Calculated properties

Within r2SCAN+rVV10, Tl$_2$AgAsS$_4$ (Fddd) is found to have an average volume per atom of 25.9 Å^3/atom.
Within r2SCAN+rVV10, HgGeF$_6$ (R$\bar{3}$) is found to have a formation energy from the elements of -2.31 eV atom⁻¹.
LuCrB$_4$ (Cmmm) was studied in DFT-r2SCAN, where its magnetic moment per atom equals 0.00 μB per atom.
Within DFT-HSE06, HfZrCl$_6$ (P31m) is found to have a computed minimum direct band gap of 1.15 eV.
LiMnTe2 (I-42d) was studied in DFT-PBE, where its maximum atomic magnetic moment μ$_{max}$ equals 3.78 μ_B, its saturation magnetization equals 0.38 T, its magnitude of the spin polarization at the Fermi level equals 100 % and its energy of the lowest non-ferromagnetic order relative to the ferromagnetic state equals 63 meV per magnetic atom.
Within G₀W₀@r2SCAN, α-bismuth triborate is found to have a computed difference between the direct and fundamental G0W0 band gaps without excitonic effects of 0.62 eV.
Within DFT-r2SCAN, LaAuAl (P-62m) is found to have an average volume per atom of 23.4 Å^3/atom.
Within r2SCAN+rVV10, Ca$_2$SbSeI$_5$ (C2/m) is found to have an average volume per atom of 38.2 Å^3/atom.
V$_2$MoN$_3$ (R$\bar{3}$m) was studied in DFT-PBE, where its crystal density equals 7.32 g/cc, its formation energy with respect to competing phases equals 26 meV per atom, its cohesive energy of the solid equals 6.37 eV atom⁻¹ and its electronic density of states at the Fermi level N(E$_F$) equals 0.30 per eV per atom.
Within r2SCAN+rVV10, NaMnCd$_3$P$_3$ (R3m) is found to have a formation energy from the elements of -0.32 eV atom⁻¹.
Within HSEsol, BaCuScSe$_3$ (Cmcm) is found to have a computed minimum direct band gap of 1.69 eV, a crystal density of 5.73 g/cc and a formation energy with respect to competing phases of -49 meV per atom.
SrSn$_2$As$_2$ (R$\bar{3}$m) was studied in r2SCAN+rVV10, where its crystal density equals 5.73 g/cc, its formation energy with respect to competing phases equals -30 meV per atom, its cohesive energy of the solid equals 3.65 eV atom⁻¹ and its electronic density of states at the Fermi level N(E$_F$) equals 0.02 per eV per atom.
TaNiAl (F$\bar{4}$3m) was studied in DFT-HSE06, where its computed minimum direct band gap equals 0.21 eV.
KLaTe$_2$ (Fd$\bar{3}$m) was studied in DFT-PBE, where its average volume per atom equals 39.3 Å^3/atom. Experiment gives KLaTe2 (R-3m) a volume of 38.36 Å³/atom (diffraction).
TiTa$_3$C$_4$ (Pm$\bar{3}$m) was studied in DFT-r2SCAN, where its average volume per atom equals 10.9 Å^3/atom.
CsRaBiThO6 (F-43m) was studied in HSE06 with spin-orbit coupling, where its offset of the lowest direct bandgap above the fundamental bandgap (HSE06 hybrid functional with spin–orbit interaction) equals 0.52 eV and its HSE06 energy gap without minus with spin-orbit interaction equals 0.26 eV.